Within r2SCAN+rVV10, cubic MgSeS in P2₁3 is found to have a heat of formation of -1.06 eV per atom.
tetragonal Li₂Be₂SiAs in P4mm was studied in r2SCAN+rVV10, where its heat of formation equals -0.29 eV per atom.
Within r2SCANh, rhombohedral Tl₂CdAs₂Te₅ in R3m is found to have a heat of formation of -0.18 eV per atom.
Within r2SCAN meta-GGA, orthorhombic Tm₂AlB₆ in Pbam is found to have a heat of formation of -0.64 eV per atom.
Within r2SCAN meta-GGA, rhombohedral Cs₂Pb₂Te₃ in R32 is found to have a heat of formation of -0.71 eV per atom.
Within r2SCAN+rVV10, BaSn2P2 in R-3m is found to have a heat of formation of -0.61 eV per atom.
monoclinic Rb₂HgTe₂ in C2/m was studied in r2SCAN+rVV10, where its heat of formation equals -0.85 eV per atom.
Within r2SCAN+rVV10, tetragonal Hg₅SbTe₄ in I-4m2 is found to have a heat of formation of -0.07 eV per atom.
tetragonal LiCaFeAs₂ in P4/nmm was studied in r2SCAN meta-GGA, where its heat of formation equals -0.74 eV per atom.
rhombohedral KHf₄CN₄ in R-3m was studied in r2SCAN meta-GGA, where its heat of formation equals -1.59 eV per atom.
When CaHfO3 (Pnma) is measured, the formation enthalpy is -433 kcal/mol (298 K). orthorhombic CaHfO₃ in Cmcm was studied in DFT (PBE), where its heat of formation equals -3.27 eV per atom.
triclinic BaAl₂SeI₆ in P1 was studied in r2SCAN+rVV10, where its heat of formation equals -1.17 eV per atom.
tetragonal ThIrSi in I4₁md was studied in r2SCAN meta-GGA, where its heat of formation equals -1.10 eV per atom.
Within r2SCAN+rVV10, CaRu2Al2B in P4/mmm is found to have a heat of formation of -0.53 eV per atom.
In experiments on LaOF (R-3m), the formation enthalpy is -1211 kJ/mol (powder, 298 K, oxide melt drop solution calorimetry). Within r2SCAN meta-GGA, rhombohedral LaOF is found to have a heat of formation of -4.16 eV per atom.
tetragonal LiPbAlS₄ in I-4 was studied in r2SCAN meta-GGA, where its heat of formation equals -0.85 eV per atom.